Computed values

Compound  Symmetry  Case  Method  Remark  Result  measured
Rb2CrF6  Fm-3m  +3% isotropic strain within the (001) plane  DFT-PBEsol  -  calculated energy band gap 0.00 eV  -
Ta5Al2C3  R-3m  +1% isotropic strain within the (0001) plane  BLYP  -  density of electronic states g(E) within roughly 0.2 eV on either side of the Fermi level 0.250 states/eV per atom  -
orthorhombic NiGe  -  -3.6% isotropic strain within the (001) plane  MACE-MPA-0 (machine-learned potential)  -  E_strained − E_unstrained 20.98 meV per atom; mean in-plane stress σ∥ (positive = tensile) -6.722 GPa  -
Sc4GaN5  Immm  on the lattice of Sc4InN5  SevenNet-0 (machine-learned potential)  -  compression modulus 168 GPa  -
CuAu-ordered Al0.5Ga0.5As  P-4m2  -  HSE06@PBE  -  calculated energy band gap 1.57 eV  -
Ge2SiC  P-6m2  -  WC  -  calculated energy band gap 0.00 eV  -
MnPdNiGe  F-43m  -  DFT-PBEsol  -  density ρ 9.241 g/cm³; average nearest-neighbor distance ⟨dNN⟩ 2.575 Å; lattice parameter a 5.947 Å; average nearest-neighbor distance at the 8-coordinate Pd site 2.575 Å  -
Sn  P6_3/mmc  -  PET-OMAD-S (machine-learned potential)  -  volume per atom 34.8 Å^3/atom  Sn (I41/amd): volume = 27.06 Å³/atom (298 K, diffraction)
Mn3Ni2Si  Fd-3m  -  DFT-PBE  -  lattice parameter a 10.67 Å  a = 10.757 Å (eta (unfilled Ti2Ni type))
Pb2LaPS6  C2/m  -  DFT-PBEsol  doubtful: the average over energy may be far from the value at the Fermi level itself, and can even change the other way  density of electronic states g(E) within roughly 0.2 eV on either side of the Fermi level 0.209 states/eV per atom  -
InAuO  Cmme  -2% isotropic strain within the (100) plane  DFT-PBEsol  -  volume per atom 19.5 Å^3/atom  -
InScAsCl  R3m  external pressure of 4 GPa  rev-vdW-DF2  -  reciprocal of the direction-averaged inverse hole effective mass 1.041 m0  -